Calculated properties

[DFT-r2SCAN] CuAsF6 in R-3m: crystallographic density D_x = 4.06 g/cc, signed distance to the hull of all other phases (positive above) = 182 meV/atom, crystal binding energy relative to isolated atoms = 3.43 eV atom⁻¹
[DFT-r2SCAN] LiTa2C3 in C2/m: crystallographic density D_x = 10.12 g/cc, signed distance to the hull of all other phases (positive above) = 358 meV/atom, crystal binding energy relative to isolated atoms = 6.85 eV atom⁻¹, total density of states (TDOS) at E_F = 0.40 per eV per atom
[r2SCAN0] wurtzite lithium chloride: E_f = -2.11 eV atom⁻¹; vs expt.: LiCl (Fm-3m): formation enthalpy -408.3 kJ/mol (at 298 K)
[DFT-r2SCAN] Sc4Ru7SiAs5 in Amm2: mean atomic volume = 15.5 Å³/atom
[r2SCAN+D4] Au6SeS3 in P2: magnetic moment per atom = 0.00 Bohr magnetons per atom
[DFT-PBE] K2PdP2 in Immm: calculated E_g = 0.00 eV
[DFT-r2SCAN] CaAl2Si2O8 in P42nm: crystallographic density D_x = 2.57 g/cc, crystal binding energy relative to isolated atoms = 6.39 eV atom⁻¹; vs expt.: CaAl2Si2O8 (anorthite, triclinic, P-1): density 2.77 g/cm³
[r2SCAN+rVV10] K2C7N10 in P1: E_f = -0.12 eV atom⁻¹
[DFT-r2SCAN] Pd2SbSe3 in P21: compression modulus = 88 GPa
[DFT-PBE] CsNaCr2S4 in Imma: E_f = -0.74 eV atom⁻¹
[DFT-r2SCAN] CoPdF6 in R-3: calculated E_g = 0.55 eV
[r2SCAN+rVV10] Cs3W2I9 in R3m: magnetic moment per atom = 0.43 Bohr magnetons per atom
[DFT-r2SCAN] ScFe4Ga8 in I4/mmm: mean atomic volume = 14.4 Å³/atom
[DFT-r2SCAN] TcN in P63mc, no spin: calculated E_g = 0.00 eV
[DFT-r2SCAN] Ca9Ge in I4/mmm: E_f = -0.13 eV atom⁻¹
[DFT-HSE06] CuGaGeS4 in I-4: bulk modulus K at the HSE06 level = 47 GPa, elastic shear modulus μ at the HSE06 level = 31 GPa, modulus of elasticity (HSE06) = 77 GPa